crystal, symmetry, method, result, experimental value
Ca2MgN6C6O6, "R-3, #148", MACE-MPA-0 (machine-learned potential), c44 11.87 GPa; VRH Poisson's ratio 0.322, -
NaCuS, "P63/mmc, #194", PET-OMat-S (machine-learned potential), c44 14.64 GPa; VRH Poisson's ratio 0.282; aggregate compressional wave velocity V_P 4.679 km/s; transverse acoustic velocity v_T in polycrystalline form 2.577 km/s; Debye temperature (elastic) 324.8 K, -
YAgAl, "P-62m, #189", SevenNet-0 (machine-learned potential), c44 18.30 GPa; VRH Poisson's ratio 0.388; aggregate compressional wave velocity V_P 4.072 km/s; transverse acoustic velocity v_T in polycrystalline form 1.740 km/s; Debye temperature (elastic) 210.5 K, -
MoIr4Al5, "P4/mmm, #123", MACE-MPA-0 (machine-learned potential), c44 119.0 GPa; VRH Poisson's ratio 0.324; aggregate compressional wave velocity V_P 5.412 km/s; transverse acoustic velocity v_T in polycrystalline form 2.761 km/s; Debye temperature (elastic) 384.4 K, -
MgHg3ZnTe5, "R3m, #160", PET-OMAD-S (machine-learned potential), c44 10.34 GPa; VRH Poisson's ratio 0.363; aggregate compressional wave velocity V_P 2.935 km/s; transverse acoustic velocity v_T in polycrystalline form 1.359 km/s; Debye temperature (elastic) 142.0 K, -
SrYPt2Zn2, "P-3m1, #164", PBEsol, c44 25.91 GPa; VRH Poisson's ratio 0.364; aggregate compressional wave velocity V_P 3.395 km/s; transverse acoustic velocity v_T in polycrystalline form 1.571 km/s; Debye temperature (elastic) 190.5 K, -
Zr8Co2NiPt, "P422, #89", EAM (force field), c44 47.11 GPa; VRH Poisson's ratio 0.387; aggregate compressional wave velocity V_P 4.581 km/s; transverse acoustic velocity v_T in polycrystalline form 1.970 km/s; Debye temperature (elastic) 249.3 K, -
BeZnSn2As4, "I-42m, #121", PET-OMAD-S (machine-learned potential), c44 43.17 GPa; VRH Poisson's ratio 0.272; aggregate compressional wave velocity V_P 4.391 km/s; transverse acoustic velocity v_T in polycrystalline form 2.457 km/s; Debye temperature (elastic) 284.4 K, -
ZnCd4S2Te3, R3m, MACE-MPA-0 (machine-learned potential), c44 12.31 GPa; VRH Poisson's ratio 0.339; aggregate compressional wave velocity V_P 3.422 km/s; transverse acoustic velocity v_T in polycrystalline form 1.691 km/s; Debye temperature (elastic) 179.9 K, -
Sc3Ir2Cu, P4/mmm, PBEsol, c44 74.30 GPa; direction-averaged ω_p 4.681 eV; in-plane Drude plasma frequency 4.433 eV; free-carrier plasma energy in the c direction 5.140 eV; ρ_0λ averaged over transport directions 13.47 10⁻¹⁶ Ω m²; basal-plane resistivity scaling figure of merit (ρ_0λ) 14.69 10⁻¹⁶ Ω m², -
AuCuInGaTe4, "I-4, #82", PBEsol, c44 27.63 GPa; VRH Poisson's ratio 0.328; aggregate compressional wave velocity V_P 3.458 km/s; transverse acoustic velocity v_T in polycrystalline form 1.749 km/s; Debye temperature (elastic) 188.9 K, -
CsYSe2, P-3m1, PET-OMat-S (machine-learned potential), c44 15.34 GPa; VRH Poisson's ratio 0.261; aggregate compressional wave velocity V_P 3.527 km/s; transverse acoustic velocity v_T in polycrystalline form 2.007 km/s; Debye temperature (elastic) 206.3 K, -
Ni5ZnSe, "P4/mmm, #123", SevenNet-l3i5 (machine-learned potential), c44 51.29 GPa; VRH Poisson's ratio 0.378; aggregate compressional wave velocity V_P 4.858 km/s; transverse acoustic velocity v_T in polycrystalline form 2.150 km/s; Debye temperature (elastic) 310.8 K, -
Cs3Cu3As2, "R-3m, #166", PET-OMat-S (machine-learned potential), c44 6.32 GPa; highest zone-center phonon frequency of the computed cell 269.5 1/cm; VRH Poisson's ratio 0.384; aggregate compressional wave velocity V_P 2.284 km/s; transverse acoustic velocity v_T in polycrystalline form 0.992 km/s; Debye temperature (elastic) 105.9 K, -
Be2Mg2SeTe3, "P-4m2, #115", MACE-MPA-0+D3(BJ) (machine-learned potential), c44 1.48 GPa; VRH Poisson's ratio 0.432; aggregate compressional wave velocity V_P 3.842 km/s; transverse acoustic velocity v_T in polycrystalline form 1.332 km/s; Debye temperature (elastic) 153.3 K, -
MgCd3Hg2Se6, P3m1, N12, c44 13.38 GPa; VRH Poisson's ratio 0.353; aggregate compressional wave velocity V_P 3.356 km/s; transverse acoustic velocity v_T in polycrystalline form 1.601 km/s; Debye temperature (elastic) 175.7 K, -
InAlPBi, "P-4m2, #115", LDA, c44 30.86 GPa; VRH Poisson's ratio 0.312; aggregate compressional wave velocity V_P 3.941 km/s; transverse acoustic velocity v_T in polycrystalline form 2.061 km/s; Debye temperature (elastic) 227.7 K, -
YHf2Rh3, P4/mmm, PET-OMAD-S (machine-learned potential), c44 40.00 GPa; VRH Poisson's ratio 0.377; aggregate compressional wave velocity V_P 4.006 km/s; transverse acoustic velocity v_T in polycrystalline form 1.781 km/s; Debye temperature (elastic) 229.1 K, -
CsRb2CeCl6, "R3, #146", PBEsol, c44 5.33 GPa; largest local spin magnetic moment μ_spin 0.975 μB; VRH Poisson's ratio 0.359; aggregate compressional wave velocity V_P 2.623 km/s; transverse acoustic velocity v_T in polycrystalline form 1.231 km/s; Debye temperature (elastic) 122.3 K, -
MgHgZn2Se4, I-42m, PET-OMat-S+D3(BJ) (machine-learned potential), c44 26.93 GPa; VRH Poisson's ratio 0.340; aggregate compressional wave velocity V_P 3.805 km/s; transverse acoustic velocity v_T in polycrystalline form 1.872 km/s; Debye temperature (elastic) 214.0 K, -
V6RuMo, "P4/mmm, #123", PET-OMAD-S (machine-learned potential), c44 37.27 GPa; VRH Poisson's ratio 0.380; aggregate compressional wave velocity V_P 5.931 km/s; transverse acoustic velocity v_T in polycrystalline form 2.613 km/s; Debye temperature (elastic) 371.9 K, -
low cristobalite (SiO2), -, PET-OMAD-S (machine-learned potential), c44 67.72 GPa; VRH Poisson's ratio -0.274; aggregate compressional wave velocity V_P 5.250 km/s; transverse acoustic velocity v_T in polycrystalline form 4.092 km/s; Debye temperature (elastic) 528.6 K, "C44 = 67.2 GPa (Brillouin scattering), Poisson's ratio = -0.16 (α-cristobalite, average over directions), Debye temperature = 475 K (cristobalite, low-temperature limit); SiO2 (amorphous): longitudinal speed of sound = 5968 m/s (293 K), transverse speed of sound = 3765 m/s (293 K, fused quartz)"
In2Al4P5As, P3m1, SevenNet-0 (machine-learned potential), c44 25.58 GPa; VRH Poisson's ratio 0.313; Vickers hardness (empirical model) 4.600 GPa; aggregate compressional wave velocity V_P 5.726 km/s; transverse acoustic velocity v_T in polycrystalline form 2.988 km/s; Debye temperature (elastic) 349.9 K, -
MgPd5Te, "P4/mmm, #123", PET-OMat-S (machine-learned potential), c44 62.91 GPa; VRH Poisson's ratio 0.338; aggregate compressional wave velocity V_P 4.377 km/s; transverse acoustic velocity v_T in polycrystalline form 2.165 km/s; Debye temperature (elastic) 279.4 K, -